First-principles data

| crystal | space group | system | theory | remark | computed band gap [eV] | experiment |
|---|---|---|---|---|---|---|
| KCN$_{5}$O$_{2}$ | Cc | - | DD-RSH-CAM | - | 6.6 | - |
| carbon dioxide-I | - | at 4 GPa | r²SCAN+D4 | - | 7.8 | - |
| Al$_{3}$P$_{2}$As | C2/m | C2/m order | BEEF-vdW | - | 0.0 | - |
| Hf$_{4}$SnS$_{4}$Se$_{6}$ | P3m1 | - | HSE | - | 1.0 | - |
| C8H4N2 | P21/c | at 2 GPa | HSE06+D3 | - | 4.0 | - |
| Sn$_{4}$SSe$_{2}$Te | P4mm | - | HSE | - | 0.0 | - |
| RuPt | P4/mmm | +3.38% shear strain between [001] and [100] | LDA | - | 0.0 | - |
| zinc silicate phase II | - | -3% uniaxial strain along [001], other dimensions held | HSE06@PBE | - | 4.9 | unstrained Zn2SiO4 (willemite, R-3): band gap = 5.4 eV |
| Pt4SSe6Te | P3m1 | - | HSE06+D3(BJ) | doubtful: it relaxed to a cell whose proportions differ from the given one's by over 8% | 0.0 | - |
| Cd$_{2}$SnGeP$_{4}$ | Fmm2 | - | HSEsol | - | 0.6 | - |
| Mn$_{3}$Ir$_{4}$Ga | Pmmm | -2.4% biaxial strain in the (001) plane, other dimensions held | GGA-PBEsol | doubtful | 0.0 | - |
| nickel monosilicide (NiSi) | Pmmn | +3.6% shear strain between [100] and [001] | HSE | - | 0.0 | unstrained NiSi (Pnma): band gap = 0 eV (a metal, no gap) |